## titanium(III) nitride
PET-OMAD-S (machine-learned potential) results
bulk modulus B_0: 284 GPa
measured: bulk modulus 292 GPa

## Ag (R-3m)
GFN1-xTB (tight binding) results
lowest Γ-point phonon frequency excluding acoustic modes (imaginary reported as negative): 55.88 cm^-1

## ordered Ge₀.₂₅Si₀.₇₅O₂ (No. 5), (001) biaxial strain, ε = -1%
rigid-ion Morse (force field) results
mean atomic volume: 14.1 Å³ per atom

## tantalum dioxide fluoride (No. 123)
GW (G0W0@PBE) results
theoretical smallest valence-to-conduction band gap at the same k-point: 3.973 eV
measured: TaO2F (perovskite-type with empty A site, Pm-3m): band gap 4.1 eV (powder, diffuse reflectance)

## Ti2VPtGe4 (Pm), at 4 GPa
GGA-PBEsol results
mean atomic volume: 15.0 Å³ per atom

## ordered MoS₁.₂₅Se₀.₇₅ (No. 6)
PBE0@PBE results
theoretical smallest valence-to-conduction band gap at the same k-point: 2.285 eV

## Sn₂Pb₃Ge₅ (No. 119)
RPBE results
remark: doubtful: it includes the strain energy of another functional's geometry
enthalpy of formation: 0.19 eV/atom

## BeCd₄Se₂Te₃ (No. 8), uniaxial strain ∥ [001]: +2%
r²SCAN results
longest center-to-vertex distance in the Cd coordination polyhedron: 2.853 Å
average strain perpendicular to the loading direction: -0.774 %

## HfZrO4 (P-4m2), +2% uniaxial strain along [100]
GGA-PBE results
remark: doubtful
hole effective mass (harmonic mean over directions): 1.259 m0

## SnSrTi2O6 (P4mm)
revPBE results
theoretical electronic band gap: 1.31 eV

## NaPSeTe (No. 156), at a pressure of 1.5 GPa
GGA-PBEsol results
relative change in volume ΔV/V_0: -4.644 %

## InGa₃Se₃S (No. 156), uniaxial strain ∥ [1-100]: +1.5%
PET-MAD-S 1.6+D3(BJ) (machine-learned potential) results
lowest Γ-point phonon frequency excluding acoustic modes (imaginary reported as negative): 20.25 cm^-1

## ordered Ge₀.₁₂₅Si₀.₈₇₅ (No. 146), (0001) biaxial strain, ε = -3%
Tersoff (force field) results
mean atomic volume: 18.0 Å³ per atom

## ordered Cd₀.₅Zn₀.₅Te (No. 8), (001) biaxial strain, ε = +3%
HSE06@PBE results
theoretical smallest valence-to-conduction band gap at the same k-point: 1.429 eV

## InAlO₃ (No. 146)
DFT-LDA results
mean atomic volume: 10.6 Å³ per atom

## In₃NP₂ (No. 6), (001) biaxial strain, ε = -1.6%
PET-OMat-S (machine-learned potential) results
mean atomic volume: 22.0 Å³ per atom

## ordered Ge₀.₂Si₀.₈C (No. 8), uniaxial strain ∥ [010]: -1.5%
GGA-PBE results
energy difference ΔE with respect to the unstrained lattice: 3.458 meV/atom
axial stress under uniaxial loading (tensile positive): -6.750 GPa

## In₃PAs₂ (No. 44)
GGA-PBEsol results
mean atomic volume: 27.2 Å³ per atom

## HgZnS2 (R3m)
HSE results
theoretical electronic band gap: 1.48 eV

## zinc-blende Sn₀.₅Ge₀.₅
GGA-PBEsol results
mean atomic volume: 28.6 Å³ per atom

## tetragonal zirconium oxide sulfide (No. 129), (001) biaxial strain, ε = -1%
GGA-PBE results
remark: doubtful
static relative permittivity: 22.3

## ScPb₂TaO₆ (No. 25), -3% [100] uniaxial strain, lateral dimensions fixed
mBJ results
hole effective mass (harmonic mean over directions): 0.598 m0

## HfNb5N6 (P-6m2)
optB88-vdW results
remark: doubtful: it includes the strain energy of another functional's geometry
enthalpy of formation: -1.40 eV/atom

## Ti₃Mn₃InSb (No. 38), biaxially strained by +2.4% in the (001) plane, cell otherwise fixed
AM05 results
remark: doubtful
net magnetic moment μ: 0.61 μB/atom